{"compound": "Ca4SiO6", "space_group": "R-3c", "system": "temperature: 300, mass of: Si, mass: 106.4", "method": "Boltzmann equation in r²SCAN, with Si's mass set to 106.4", "average lattice thermal conductivity at 300 K (BTE, r2SCAN) with the atomic mass of one element changed [W/mK]": 5.42, "maximum directional κ_L at 300 K from the r2SCAN phonon Boltzmann transport equation with one element's mass modified [W/mK]": 6.15, "κ_lat along the lowest-conductivity axis (T = 300 K, BTE, r²SCAN, mass of one atomic species changed) [W/mK]": 5.06, "lattice thermal conductivity anisotropy κ_max/κ_min at 300 K with one element's mass changed (BTE, r2SCAN)": 1.21, "mean phonon thermal conductivity of the isotopically pure crystal at 300 K from the Boltzmann transport equation in r2SCAN, with the mass of one element altered [W/mK]": 5.46, "r²SCAN BTE mode-averaged phonon linewidth normalized by frequency at 300 K with mass substitution on one element [%]": 2.15}
{"compound": "ZnAl2Si (212) surface", "space_group": "P4/mmm", "method": "r²SCAN+rVV10", "γ_surf [J m-2]": 0.92}
{"compound": "cubic cadmium selenide", "space_group": "F-43m", "method": "DD-RSH-CAM with spin-orbit coupling", "calculated smallest vertical gap relative to the band gap E_g, both from DD-RSH-CAM [eV]": 0.00}
{"compound": "La4O4Se3", "space_group": "Amm2", "method": "an optimally tuned hybrid (PBE-based)", "SR exact-exchange weight from optimal tuning [%]": 29.6, "mean-square spread of the Wannier orbital chosen for optimal tuning [Å²]": 2.69}
{"compound": "CaCo2Ge2", "space_group": "I4/mmm", "method": "r²SCAN", "cell volume per atom [A^3/atom]": 16.4}
{"compound": "Sc2Ti3Si4", "space_group": "P21/c", "method": "r²SCAN", "bulk modulus B [GPa]": 129}
{"compound": "AgCuInGaTe4", "space_group": "I-4", "method": "r²SCAN", "highest principal lattice thermal conductivity (LTC) at 300 K from an r2SCAN phonon BTE calculation [W/mK]": 3.70, "relative increase in r²SCAN κ_lat at T = 300 K on removing phonon-isotope scattering [%]": 0.59}
{"compound": "Ba2Tl", "space_group": "I4/mmm", "method": "Eliashberg theory (on r²SCAN's linear response, with PBEsol's spin-orbit correction)", "electron–phonon coupling constant times mean square phonon energy [meV²]": 15.6, "logarithmic average phonon frequency ω_log in r2SCAN, including any spin-orbit correction [meV]": 4.7}
{"compound": "Nb4V2Si5", "space_group": "Ibam", "system": "(110) surface", "method": "r²SCAN", "γ_surf [J m-2]": 2.03}
{"compound": "MnTiSe4 (001) surface", "space_group": "P2/m", "method": "r²SCAN", "γ_surf [J m-2]": 0.04}
{"compound": "TlY5Te4", "space_group": "I4/m", "method": "phonons alone in PBEsol, at 300 K, with spin-orbit coupling", "phonon-limited electrical resistivity at 300 K including spin-orbit coupling [μΩ-cm]": 42.91, "electron mean free path λ at 300 K (with SOC) [nm]": 6.3}
{"compound": "Cu10In7", "space_group": "C2/m", "method": "r²SCAN", "ρ [g/cm^3]": 8.73, "ΔE vs. competing phases [meV atom⁻¹]": 0, "energy of cohesion [eV per atom]": 3.33, "density of states at the Fermi energy [per eV per atom]": 0.22}
{"compound": "Tl6Te3S (100) surface", "space_group": "C2/m", "method": "r²SCAN+rVV10", "γ_surf [J m-2]": 0.27}
{"compound": "YbNi4Cd (100) surface", "space_group": "F-43m", "method": "r²SCAN", "E_vac − E_F [eV]": 4.29}
{"compound": "BaLa2ZnO5", "space_group": "I4/mcm", "system": "(112) surface", "method": "r²SCAN", "γ_surf [J m-2]": 0.98}
{"compound": "BaAl2Ti2O8", "space_group": "P-3", "method": "r²SCAN", "highest principal lattice thermal conductivity (LTC) at 300 K from an r2SCAN phonon BTE calculation [W/mK]": 4.36}
{"compound": "Zr2Ta2C3", "space_group": "C2/m", "method": "r²SCAN", "bulk modulus B [GPa]": 220}
{"compound": "Ca3In4Sn", "space_group": "Cmcm", "system": "(130) surface", "method": "r²SCAN+rVV10", "γ_surf [J m-2]": 0.75}
{"compound": "Y2CH2", "space_group": "P-3m1", "method": "r²SCAN, for the best-conducting or the mean polarisation", "interband onset energy (interband ε₂ = 1, best-conducting or average polarisation) [eV]": 0.80}
{"compound": "CuGa5S8", "space_group": "C2", "method": "r²SCAN", "bulk modulus B [GPa]": 52}
{"compound": "Pb4TiO6 (100) surface", "space_group": "Cc", "method": "r²SCAN", "remark": "perhaps lowered by a distortion", "γ_surf [J m-2]": 0.25}
{"compound": "Ba4GeAs4", "space_group": "P-43n", "method": "HSE", "calculated electronic band gap [eV]": 1.47}
{"compound": "berndtite (tin(IV) sulfide)", "space_group": "P-3m1", "method": "PBEsol, with HSE06's band energies", "product of the hole mobility and the 3/2 power of the relative DOS effective mass [cm²/(V s)]": 110, "ab-plane hole mobility μ_h for tetragonal, trigonal or hexagonal symmetry [cm²/(V s)]": 5}
{"compound": "NiCoS4 (010) surface", "space_group": "P21/c", "method": "r²SCAN", "γ_surf [J m-2]": 0.53}
{"compound": "Ti8Si", "space_group": "I4/mmm", "method": "r²SCAN", "bulk modulus B [GPa]": 122}
{"compound": "Mo2CoB2", "space_group": "Immm", "method": "r²SCAN", "cell volume per atom [A^3/atom]": 10.1}
{"compound": "Li2BaSiS4", "space_group": "I-42m", "method": "HSE", "calculated electronic band gap [eV]": 3.69}
{"compound": "Zn3In2Se6", "space_group": "R3", "method": "MPB, on r²SCAN with the gap of HSE06", "smallest distance between the centers of two waveguides for 1550 nm light [nm]": 1559}
{"compound": "dihafnium silicide", "space_group": "I4/mcm", "method": "G0W0 from r²SCAN", "hot-electron lifetime at 2 eV (G0W0) [fs]": 8.1, "G₀W₀ IMFP for 2 eV electrons [nm]": 3.4, "G₀W₀ IMFP for 5 eV electrons [nm]": 0.8, "G0W0 hole lifetime at 2 eV [fs]": 4.7, "hole λ_inel (2 eV, G₀W₀) [nm]": 1.9}
{"compound": "ZnGaAsS", "space_group": "R3m", "system": "temperature: 300, grain: 20", "method": "Boltzmann equation in PET-MAD, on a structure that the potential relaxed and DFT didn't", "relative coherence contribution to the lattice thermal conductivity at 300 K (BTE, machine-learned potential) [%]": 0.68, "relative weight of the four-phonon channel in the scattering of phonons that carry heat, from MLIP-based Boltzmann transport at 300 K [%]": 10.0, "phonon mean-free-path at a normalised accumulated thermal conductivity of 0.5 at 300 K (Peierls–Boltzmann equation, ML interatomic potential) [nm]": 184.1, "κ_lat (a axis, 300 K, MLIP-BTE) [W/mK]": 19.46, "κ_ph,b (300 K, MLIP + BTE) [W/mK]": 19.46, "c-axis lattice thermal conductivity at 300 K from the Boltzmann transport equation with a machine-learned potential [W/mK]": 19.42}
{"compound": "CsVO3", "space_group": "Pbcm", "method": "HSE", "calculated electronic band gap [eV]": 4.71, "measured": "band gap 3.1 eV (powder, 295 K, diffuse reflectance)"}
{"compound": "lithium gallium oxide", "space_group": "Pna21", "method": "r²SCAN+rVV10", "phononic thermal conductivity κ_ph parallel to the crystallographic a axis at 300 K from the BTE at the r2SCAN level [W/mK]": 23.14, "phonon thermal conductivity along b at 300 K from r²SCAN Boltzmann transport calculations [W/mK]": 21.06, "κ_L along c at 300 K (r2SCAN-BTE) [W/mK]": 25.17, "cutoff MFP giving half of the total lattice thermal conductivity at 300 K by the BTE with the r2SCAN meta-GGA [nm]": 125.3, "Tr(κ_L)/3 of the isotopically pure material at 300 K (BTE, r2SCAN functional) [W/mK]": 23.62, "τ_4ph⁻¹/τ_tot⁻¹ for heat-carrying modes (r2SCAN-BTE, T = 300 K) [%]": 3.8, "measured": "thermal conductivity 17 W/(m K) (single crystal, 295 K, 3-omega)"}